With r²SCAN, we obtain for YFe2GeSi [I4mm] (remark: doubtful: it relaxed to a cell whose proportions differ from the given one's by over 8%) a formation energy of -0.54 eV per atom.

With HSE06, we obtain for CaScCu2Ga2 [P-3m1] a lowest optical phonon at the zone centre (negative if imaginary) of 94.33 cm⁻¹.

With GGA-PBEsol, we obtain for Cu2Rh3Al5 [P4/mmm] a lowest optical phonon at the zone centre (negative if imaginary) of 77.74 cm⁻¹, a resistivity from phonons at 300 K (in the basal plane) of 9.101 μΩ cm, a resistivity from phonons at 300 K (along c) of 8.420 μΩ cm, an electron-phonon coupling constant λ of 0.253 and an electrons' mean free path at 300 K of 23.23 nm.

Calculations on NiPtAg2O4 [P2/m] (-1.5% uniaxial deformation along [010]) with PET-OMat-S (machine-learned potential) yield an energy relative to the unstrained cell of 1.504 meV/atom and a uniaxial stress, positive in tension of -2.473 GPa.

With GGA-PBEsol, we obtain for Sr2PdGe [Amm2] a density of states within about 0.2 eV of the Fermi level of 0.598 states/eV per atom, a mean Fermi velocity of 3.665 10⁵ m/s, a shear modulus (Hill average) of 15.59 GPa, a Young's modulus (Hill average) of 41.34 GPa, a Drude plasma energy (mean over directions) of 3.116 eV and a resistivity times mean free path, ρλ (mean over directions) of 23.50 10⁻¹⁶ Ω m².

Calculations on Cd2GeSiAs4 [I-42m] with BEEF-vdW yield a formation energy of -0.01 eV per atom.

In experiments on La2O3 (P-3m1), the static permittivity is 30 (hexagonal). With GGA-PBEsol, we obtain for hexagonal La2O3 [P-3m1] a static dielectric constant of 26.6.

With LDA, we obtain for W3MoRh2 [Fmm2] (remark: doubtful: it includes the strain energy of another functional's geometry) a formation energy of 0.16 eV per atom.

With GGA-PBEsol, we obtain for HfMnGa [I4mm] a density of 11.15 g/cm³, a mean distance to the nearest neighbour of 2.623 Å, a lattice constant a of 3.198 Å, a lattice constant c of 8.827 Å and a mean distance from the Hf site to its 14 nearest neighbours of 2.894 Å.

With OFR2, we obtain for AuIn2SnBi [P3m1] a formation energy of -0.05 eV per atom.

As measured, unstrained InP (F-43m) has a volume of 25.27 Å³/atom (diffraction). With PET-MAD-S 1.6 (machine-learned potential), we obtain for InP (ε_biax = -0.75% in the (110) plane) a volume of 25.5 Å³ per atom.

With HSE06, we obtain for Sr3ZnN2O [P4/mmm] a computed band gap of 1.82 eV.

With r²SCAN+D3(BJ), we obtain for CSe2 [R-3c] a computed band gap of 2.38 eV.

Calculations on Sr2Co6AlGa3 [P-6m2] with SevenNet-0 (machine-learned potential) yield a transverse speed of sound in a polycrystal of 2.817 km/s and an elastic Debye temperature of 371.6 K.

With MACE-MPA-0+D3(BJ) (machine-learned potential), we obtain for CdAlPS [R3m] a shear modulus (Hill average) of 24.42 GPa, a Young's modulus (Hill average) of 66.44 GPa, an elastic constant C11 of 122.5 GPa, an elastic constant C12 of 59.91 GPa, an elastic constant C13 of 54.16 GPa and an elastic constant C33 of 131.1 GPa.

With r²SCAN, we obtain for V3Au5 [Amm2] a net magnetic moment of 0.87 μB per atom.

Calculations on Zr2HfN [P6_3/mmc] (in the unit cell of Zr2TiN) with r²SCAN yield a density of states within about 0.2 eV of the Fermi level of 0.759 states/eV per atom.

Calculations on Hf2PdAu3 [P4mm] with r²SCAN+D3(BJ)+SOC yield a volume of 17.6 Å³ per atom.

With rev-vdW-DF2, we obtain for Zr2N [I4_1/amd] (ε_biax = +4.5% in the (001) plane) a lowest optical phonon at the zone centre (negative if imaginary) of 159.8 cm⁻¹.

Calculations on Zr2Nb2CN [P2/m] with HSEsol yield a computed band gap of 0.00 eV.

With LDA, we obtain for WMo [Fd-3m] (remark: doubtful) a density of states within about 0.2 eV of the Fermi level of 0.552 states/eV per atom and a mean Fermi velocity of 4.744 10⁵ m/s.

Calculations on Sr3OS2 [P-3m1] with GGA-PBEsol yield a lowest optical phonon at the zone centre (negative if imaginary) of 81.98 cm⁻¹, a mean electronic relative permittivity of 4.752, a long-wavelength refractive index (mean over directions) of 2.180 and a birefringence (extraordinary less ordinary index) of 0.000.

With LDA, we obtain for L12 TiZn3 [Pm-3m] a bulk modulus of 126 GPa.

Calculations on RbKSe6 [C2/m] with SG4 yield a volume of 30.6 Å³ per atom.

With r²SCAN, we obtain for Hf2Nb2In [I4/mmm] a density of 10.78 g/cm³, a mean distance to the nearest neighbour of 2.935 Å, a lattice constant a of 3.433 Å, a lattice constant c of 17.19 Å and a mean distance from the In site to its 8 nearest neighbours of 3.066 Å.

Calculations on Cu2GaZn3 [P-4m2] with vdW-DF2 yield a density of states within about 0.2 eV of the Fermi level of 0.318 states/eV per atom.

With GGA-PBEsol, we obtain for Ga2SiTe [I-42d] a computed smallest direct gap of 0.925 eV.

Calculations on CaSnF6 [P312] with r²SCAN+D3(BJ) yield a volume of 15.0 Å³ per atom.

Calculations on Ti3V3Al2C4 [P-3m1] (in the unit cell of Ti3Ta3Al2C4) with r²SCAN yield a resistivity from phonons at 300 K (in the basal plane) of 26.36 μΩ cm, a resistivity from phonons at 300 K (along c) of 272.6 μΩ cm, an electron-phonon coupling constant λ of 0.242 and an electrons' mean free path at 300 K of 7.526 nm.

Calculations on Cd2Zn3STe4 [R3m] with GGA-PBEsol yield a bulk modulus of 48 GPa.

Calculations on CdAlAsSe [R3m] with r²SCAN-L yield a computed band gap of 1.37 eV.

With SevenNet-0 (machine-learned potential), we obtain for HfCo5 [Cmmm] a shear modulus (Hill average) of 56.90 GPa, a Young's modulus (Hill average) of 153.7 GPa, a Poisson's ratio (Hill average) of 0.350, a longitudinal speed of sound in a polycrystal of 4.788 km/s, a transverse speed of sound in a polycrystal of 2.298 km/s and an elastic Debye temperature of 334.6 K.